Simulation summary

We ran DFT-r2SCAN on a sheet of ordered Hf0.4Zr0.6S2 (-1.2% in-plane biaxial strain) and found that its calculated band gap is 1.43 eV. When WSiC2 (Pmn2_1, no. 31) (under biaxial strain of +2.25% in the (010) plane, other dimensions fixed) is calculated with DFT-r2SCAN, the calculated band gap is 0.00 eV. We ran DFT (LDA) on Ba3Sn2As4 (P21/c) and found that its calculated band gap is 0.58 eV. When ordered Sn0.5Si0.5O2 (P2, no. 3) (+1.5% [010] uniaxial strain, lateral dimensions fixed) is calculated with HSE06@PBE, the calculated band gap is 4.55 eV. We ran DFT-PBEsol on tetragonal perovskite BaTiO3 (under biaxial strain of +3% in the (100) plane, other dimensions fixed) and found that its calculated band gap is 1.77 eV. Experimentally, BaTiO3 (P4mm) has a band gap of 3.1 eV (undoped, approximate). When Ga3AlN2As2 (Cmm2, no. 35) ((001) biaxial strain, ε = +0.5%) is calculated with DFT-PBEsol, the calculated band gap is 0.00 eV. We ran DFT-HSE06 on LaAgOSe (P3m1, no. 156) (at the lattice parameters of LaAgOTe) and found that its calculated band gap is 0.58 eV. When Pb2SnTiO6 (Fm-3m, no. 225) ((001) biaxial strain, ε = -0.75%) is calculated with r²SCAN0, the calculated band gap is 5.28 eV. When ScNbH2 (Pmmm, no. 47) (+2.4% [100] uniaxial strain, lateral dimensions fixed) is calculated with RPBE, the calculated band gap is 0.00 eV. When La2PbS4 (I-42d, no. 122) is calculated with PBE0@PBE, the calculated band gap is 3.99 eV. We ran LAK on Sr2TaPbO6 (P4/mmm, no. 123) (under 5 GPa) and found that its calculated band gap is 0.00 eV. When Pt3IrAl4 (R3) (-2% uniaxial strain along [0001]) is calculated with r²SCAN+rVV10, the calculated band gap is 0.00 eV. When InGaAl2N4 (I-4, no. 82) (uniaxial strain ε = -2.4% along [100]) is calculated with PBE0@PBE, the calculated band gap is 4.08 eV. When MgCdZnO3 (P3m1, no. 156) is calculated with HSE06@PBE, the calculated band gap is 1.95 eV. When rock-salt KBr (Fm-3m) is calculated with DFT-HSE06, the calculated band gap is 5.55 eV. In the lab, KBr (Fm-3m) shows a band gap of 7.4 eV. We ran DFT-PBEsol on LiNiO2 (C2/m) (at 10 GPa) and found that its calculated band gap is 0.00 eV. Measurements on LiNiO2 (R-3m) at ambient pressure find a band gap of 0.4 eV (powder). When LiGaO2 (Pna2_1, no. 33) is calculated with DFT-r2SCAN, the calculated band gap is 3.92 eV. In the lab, it shows a band gap of 5.2 eV. We ran DFT-HSE06 on ZnGeN2 (R3m, no. 160) and found that its calculated band gap is 0.44 eV. When ZnGeN2 (Pna21) is measured, the band gap is 3.4 eV (vapor-liquid-solid grown, photoluminescence). We ran GW (G₀W₀@LDA) on wurtzite BN and found that its calculated band gap is 7.02 eV. As measured, BN (phase not stated) has a band gap of 5.9 eV (298 K). We ran PBE0@PBE on ordered Ge0.3125Si0.6875 (Pm, no. 6) ((001) biaxial strain, ε = -0.5%) and found that its calculated band gap is 1.58 eV. When SnSi2 (P3m1, no. 156) ((0001) biaxial strain, ε = -1.2%) is calculated with DFT-PBE, the calculated band gap is 0.00 eV. When WRu3O8 (Pmmm, no. 47) is calculated with DFT-r2SCAN, the calculated band gap is 0.00 eV. When SiO2 (Ama2) (+2% biaxial strain in the (100) plane, other dimensions held) is calculated with HSE06@PBE, the calculated band gap is 7.38 eV. As measured, unstrained SiO2 (quartz, P3121) has a band gap of 9.0 eV (approximate). When ordered Sc0.5In0.5N (R-3m, no. 166) ((0001) biaxial strain, ε = -1.2%) is calculated with DFT (LDA), the calculated band gap is 1.68 eV. When Ge2Bi2Te5 (Cm, no. 8) ((001) biaxial strain, ε = -0.8%) is calculated with HSE06@PBE (remark: doubtful: the k-points may have missed a band edge, or a crossing of bands), the calculated band gap is 0.44 eV. We ran HSE06@PBE on kyawthuite (BiSbO4) (+1.2% shear, axes [010] and [001]) and found that its calculated band gap is 4.12 eV. When GeSi3O8 (Cmmm) (+0.8% biaxial strain in the (001) plane) is calculated with HSE06@PBE, the calculated band gap is 5.82 eV. We ran GW (G₀W₀@PBE) on InGaN2 (P3m1) and found that its calculated band gap is 1.01 eV. In the lab, In0.5Ga0.5N (alloy, wurtzite, P63mc) shows a band gap of 1.75 eV (film, 295 K, optical absorption). We ran DFT-HSE06 on Mg2PI (P3m1, no. 156) (at the lattice parameters of Mg2PBr) and found that its calculated band gap is 2.95 eV. When TiGe (F-43m) is calculated with PBEsol0, the calculated band gap is 1.22 eV. When a sheet of Ge2SSe is calculated with DFT (LDA), the calculated band gap is 1.06 eV. When InGaAl2O6 (Cm, no. 8) ((010) biaxial strain, ε = -2%) is calculated with DFT-PBE, the calculated band gap is 3.08 eV.